{"compound": "Mo2S3Se", "space_group": "P21/m, No. 11", "system": "nanosheet, 3 layers", "method": "r2SCAN+rVV10", "remark": "doubtful", "VBM depth below vacuum [eV]": 5.2}
{"compound": "CaGaGeH", "space_group": "P3m1, No. 156", "system": "(11-20) facet, 8.3 Å film", "method": "r²SCAN", "VBM depth below vacuum [eV]": 4.3}
{"compound": "α-stannous selenide", "space_group": "Pnma, No. 62", "system": "nanosheet, 2 layers", "method": "SCAN", "VBM depth below vacuum [eV]": 4.5, "measured": "SnSe (orthorhombic (GeS-type, Pnma)): ionisation energy = 4.92 eV ((100) face, XPS secondary cut-off)"}
{"compound": "Cd3Se2Te", "space_group": "P3m1, No. 156", "system": "(11-20) facet, 6.7 Å film", "method": "LDA", "VBM depth below vacuum [eV]": 5.7}
{"compound": "Mo4Se5S3", "space_group": "Cm, No. 8", "system": "nanosheet, 2 layers", "method": "PBE+D3(BJ)", "remark": "doubtful", "VBM depth below vacuum [eV]": 5.0}
{"compound": "SrCaPCl", "space_group": "P4/mmm", "system": "(110) surface, 15.2 Å film", "method": "r²SCAN", "VBM depth below vacuum [eV]": 3.4}
{"compound": "lutetium orthotantalate (LuTaO4)", "space_group": "P2/c, No. 13", "system": "(001) facet, 10.5 Å film", "method": "PBE", "VBM depth below vacuum [eV]": 6.6}
{"compound": "alpha-cristobalite SiO2", "space_group": "P41212", "system": "(100) surface, 10.2 Å film", "method": "PBE", "VBM depth below vacuum [eV]": 7.1, "measured": "SiO2 (amorphous): ionisation energy = 9.4 eV"}
{"compound": "HgP4", "space_group": "P21/c, No. 14", "system": "(010) facet, 15.6 Å film", "method": "LAK", "VBM depth below vacuum [eV]": 5.2}
{"compound": "zinc-blende SiGe", "system": "(110) facet, 3.9 Å film, hydrogen-capped", "method": "HSEsol", "VBM depth below vacuum [eV]": 5.5}
{"compound": "HfO2", "space_group": "P42/nmc", "system": "(100) surface, 7.1 Å film", "method": "HSE06@PBE", "VBM depth below vacuum [eV]": 6.9}
{"compound": "chalcopyrite MgSiAs2", "space_group": "I-42d", "system": "(110) surface, 8.4 Å film", "method": "r²SCAN", "VBM depth below vacuum [eV]": 5.4}
{"compound": "NbSeSBr2", "space_group": "C2/m, No. 12", "system": "nanosheet, 2 layers", "method": "r2SCAN+D3(BJ)", "VBM depth below vacuum [eV]": 5.7}
{"compound": "BC2N", "space_group": "P2221, No. 17", "system": "(110) facet, 7.7 Å film", "method": "PBE", "VBM depth below vacuum [eV]": 5.3}
{"compound": "Cs2SnI6", "space_group": "Fm-3m", "system": "(111) surface, 13.3 Å film", "method": "PBE", "VBM depth below vacuum [eV]": 5.6, "measured": "Cs2SnI6 (Fm-3m): ionisation energy = 5.94 eV (powder, 300 K, UPS)"}
{"compound": "SrSnS2", "space_group": "P21/c, No. 14", "system": "(010) facet, 5.8 Å film", "method": "PBEsol", "VBM depth below vacuum [eV]": 3.8}
{"compound": "HfZrSe4", "system": "nanosheet", "method": "HSE06", "VBM depth below vacuum [eV]": 6.0}
{"compound": "InGa5P3As3", "space_group": "P31m, No. 157", "system": "(10-10) facet, 12.0 Å film", "method": "HSE06@PBE", "VBM depth below vacuum [eV]": 5.5}
{"compound": "CuPt-ordered In2PAs", "system": "(11-20) facet, 4.2 Å film", "method": "PBEsol", "VBM depth below vacuum [eV]": 5.2}
{"compound": "diamond cubic Si", "space_group": "Fd-3m", "system": "(111) surface, 15.7 Å film, hydrogen-capped", "method": "PBE", "VBM depth below vacuum [eV]": 4.8}
{"compound": "PbBi2Te4", "system": "nanosheet", "method": "LAK", "VBM depth below vacuum [eV]": 5.5}
{"compound": "HfSn2Se6", "space_group": "C2/m", "system": "sheet, 1 layer", "method": "PBE+D3(BJ)", "VBM depth below vacuum [eV]": 5.8}
{"compound": "CuInTe2", "space_group": "P-4m2", "system": "sheet, 1 layer", "method": "PBEsol+D3(BJ)", "VBM depth below vacuum [eV]": 4.5}
{"compound": "plumbous oxide (PbO)", "space_group": "Pmn21, No. 31", "system": "nanosheet, 4 layers", "method": "vdW-DF2", "VBM depth below vacuum [eV]": 4.6}